{"compound": "CaLi2GeSO3", "space_group": "Cm", "method": "DFT-r2SCAN", "calculated widest gap near the Fermi level [eV]": 4.209, "calculated gap between filled and empty levels [eV]": 4.209}
{"compound": "Sr2CN2Cl2", "space_group": "C2/m", "system": "(1 0 0)-oriented surface, 14.3 Å thick film", "method": "revPBE", "surface energy [J/m²]": 0.64}
{"compound": "2H-MoS2", "space_group": "P63/mmc", "system": "Bi substituting for S, 1 in 16", "method": "PBE+D3(BJ)", "net spin moment of the cell [μB]": 0.958, "largest spin moment on one atom [μB]": 0.149}
{"compound": "CuSnO2", "space_group": "P4mm", "method": "PBE+D3(BJ)", "remark": "doubtful", "density of states within about 0.4 eV of the Fermi level [states/eV per atom]": 0.423}
{"compound": "ordered YPtSn0.75Ge0.25", "space_group": "P-43m", "method": "DFT (LDA)", "density of states within about 0.4 eV of the Fermi level [states/eV per atom]": 0.945}
{"compound": "HgTe", "system": "(110)-cut slab, thickness ≈ 7 Å", "method": "DFT-r2SCAN", "ionization potential [eV]": 5.16}
{"compound": "GeSiN2O", "space_group": "P21", "system": "(1 0 0)-oriented surface, 4.8 Å thick film", "method": "revPBE", "electron affinity [eV]": 4.02}
{"compound": "Cs2FI", "space_group": "P4/mbm", "system": "substitutional Se on the I site (Se_I), substitution level 1/8", "method": "DFT-r2SCAN", "lattice constant a [Å]": 8.859, "lattice constant c [Å]": 4.174, "mean distance from the doped site to its 14 nearest neighbours [Å]": 4.098, "change in volume per atom [%]": -0.993}
{"compound": "AlB2-type YB2", "system": "neutral vacancy on the Y sublattice (V_Y), 24-atom simulation cell", "method": "DFT-r2SCAN", "mean outward shift of the defect site's first shell of neighbours [Å]": 0.001, "largest shift of a host atom [Å]": 0.039}
{"compound": "cubic GaV4S8", "system": "(0 0 1)-oriented surface, 14.6 Å thick film", "method": "DFT-r2SCAN", "remark": "doubtful", "work function [eV]": 5.11}
{"compound": "ZrHfCN", "space_group": "R3m", "system": "(11-20)-oriented surface, 8.1 Å thick film", "method": "rev-vdW-DF2", "density of states within about 0.2 eV of the Fermi level [states/eV per atom]": 0.269}
{"compound": "CaZrCo4Si4", "space_group": "C2/m", "system": "(010) surface, 3.8 Å film", "method": "DFT-r2SCAN", "density of states within about 0.2 eV of the Fermi level [states/eV per atom]": 0.988}
{"compound": "chalcopyrite InCuSe2", "system": "substitutional Pb on the In site (Pb_In), substitution level 1/8", "method": "r²SCAN+rVV10", "substitution energy [eV]": 1.19}
{"compound": "BN", "space_group": "P-6m2", "system": "sheet, 2 layers", "method": "HSE06@PBE", "calculated band gap [eV]": 5.72, "experiment": "BN (P-6m2): optical gap = 5.83 eV (film, 1 layer, UV-vis absorption)"}
{"compound": "ordered Mg0.5Zn0.5O", "space_group": "P4/mmm", "system": "(1 1 0)-oriented surface, 4.3 Å thick film", "method": "DFT-PBE", "mean distance to the nearest neighbour [Å]": 2.128, "distance between the film's outermost nuclei [Å]": 2.280, "shortest distance between two atoms [Å]": 2.110}
{"compound": "TaZrC2", "space_group": "P4/mmm", "method": "DFT (LDA)", "remark": "doubtful: it includes the strain energy of another functional's geometry", "energy of mixing from TaC and ZrC in the Fm-3m structure [meV/atom]": -5.302}